Simulation summary

iron nickel boride FeNiB2 (Pmn21), (001) biaxial strain, ε = -1%
functional: DFT-LDA
mean atomic volume: 7.4 Å3/atom

indium gallium nitride InGa2N3 (R3), (0001) biaxial strain, ε = +1.2%
functional: DFT (PBE)
mean atomic volume: 13.4 Å3/atom

hcp Co
functional: vdW-DF
mean atomic volume: 11.4 Å3/atom
experiment: volume 11.07 Å³/atom (diffraction)

hexagonal MoTe2, uniaxial [1-100] strain of +3.6%
functional: r²SCAN+rVV10
mean atomic volume: 26.2 Å3/atom
experiment: unstrained MoTe2 (P63/mmc): volume 24.96 Å³/atom (diffraction)